r2SCAN run on L12 Pt3Sn, point defect Zn(Pt), substituted fraction x = 1/24 finished: D(E) averaged from about 0.4 eV below to about 0.4 eV above EF = 0.297 states/eV per atom
HSE06 run on SnPSe3 (Pc), point defect Te(Se) (site 6 of 6), with 8.33% tellurium (remark: doubtful: the cells may differ in a second way, such as a distortion that only some of them made, so their differences needn't come from the stated change) finished: theoretical max. energy gap near EF = 1.650 eV, theoretical E_gap (HOMO-LUMO) = 1.650 eV; vs experiment: undoped SnPSe3 (Pc): band gap 2.0 eV (77 K)
rSCAN run on Al3InO4 (Amm2) finished: formation energy from the elements = -2.38 eV/atom
r2SCAN run on Pb8Se3Te2S3 (P2/m) (remark: doubtful: two programs disagree under PBEsol) finished: refractive index at a wavelength of 589 nm = 5.667
r2SCAN+D3(BJ) run on titanium(III) oxychloride (Pmmn), 2D form, 1-layer finished: theoretical VBM–CBM gap = 0.00 eV; vs experiment: bulk TiOCl (Pmmn): band gap 1.8 eV (bulk)
HSE06 run on Cs2MnSnTe4 (Fddd), (001) surface, 19.0 Å film finished: net magnetic moment μ = 0.62 μB per atom
HSE06 run on Pb2SeTe (110) (P4/nmm), 9.4 Å thick finished: surface formation energy = 0.16 J/m^2
r2SCAN run on MgPd5Zn2 (100) (I4/mmm), 10.2 Å thick finished: surface formation energy = 1.50 J/m^2
r2SCAN run on HfTi2SiO8 (Cmm2), point defect Bi(Ti) (site 2 of 2), substituted fraction x = 1/4 finished: cell length a = 6.512 Å, lattice parameter b = 6.562 Å, lattice parameter c = 6.076 Å, average nearest-neighbor distance at the 6-coordinate dopant site = 2.185 Å, ΔV_atom/V_atom = 5.563 %
PBEsol run on Hf2As (P31m) finished: D(E) averaged from about 0.4 eV below to about 0.4 eV above EF = 0.715 states/eV per atom
LDA run on zinc blende cadmium(II) sulfide (F-43m) finished: theoretical VBM–CBM gap = 0.89 eV; vs experiment: band gap 2.4 eV (zincblende, 300 K, direct)
r2SCAN run on Fe2Co3 (I4/mmm), Ir substituting for Co (8-fold site), 1 in 15 finished: D(E) averaged from about 0.4 eV below to about 0.4 eV above EF = 0.466 states/eV per atom, spin polarization around the Fermi energy = -38.99 %, total magnetic moment per cell = 55.95 Bohr magnetons, largest local magnetic moment (spin contribution) = 3.068 Bohr magnetons
HISS+SOC run on TlCuZrSe3 (Cmcm), (110) surface, 11.0 Å film finished: theoretical VBM–CBM gap = 1.78 eV
EAM (force field) run on Co5Cu2 (Immm) finished: bulk modulus B = 163 GPa
HSE06 run on Cu2B2S3Se (C2), point defect As(S) (site 2 of 2), substituted fraction x = 1/12 finished: theoretical max. energy gap near EF = 1.461 eV, theoretical E_gap (HOMO-LUMO) = 0.867 eV, total magnetic moment per cell = 1 Bohr magnetons, largest local magnetic moment (spin contribution) = 0.189 Bohr magnetons
r2SCAN+SOC run on Sr3PtPd8 (C2/m) finished: D(E) averaged from about 0.4 eV below to about 0.4 eV above EF = 0.599 states/eV per atom
HSE06+D3(BJ) run on HfTiSe2Te2 (P-3m1) finished: D(E) averaged from about 0.4 eV below to about 0.4 eV above EF = 0.318 states/eV per atom
PET-OMAD-S (machine-learned potential) run on ScAgSn (P63mc), point defect In(Sn), substituted fraction x = 1/12 finished: substitution energy = 0.50 eV
r2SCAN run on HfNb4N5 (I4/m) finished: D(E) averaged from about 0.2 eV below to about 0.2 eV above EF = 0.309 states/eV per atom
PBEsol run on Nb6ON5 (I4/mmm) (remark: doubtful: the cell and its end members may not have kept one structure) finished: E_mix (ref. NbO and NbN, both Pm-3m) = -58.23 meV/atom
rVV10 run on Mg2MnI6 (P-31m) (remark: doubtful) finished: me* = 1.84 m_0
r2SCAN run on Pb2Sn2Se3Te (Amm2) (remark: doubtful: it includes the strain energy of another functional's geometry) finished: formation energy from the elements = -0.49 eV/atom
PBEsol run on Au6Ag5In, slab cut parallel to the (001) plane, ~12 Å slab cut parallel to {110} of the tetragonal parent structure, with Pd occupying the outermost Au sites finished: average distance from each atom to its closest neighbor = 2.782 Å, height difference Δz between the highest and lowest atoms = 10.26 Å, separation between a replacement atom and the closest atom in the rest of the thin film = 2.662 Å
rVV10 run on gallium(II) sulfide (R-3m), point defect Pb(S), substituted fraction x = 1/14 (remark: doubtful) finished: theoretical max. energy gap near EF = 0.215 eV; vs experiment: GaS (3-layer polytype, R-3m): band gap 2.55 eV (film, room-temperature photoluminescence)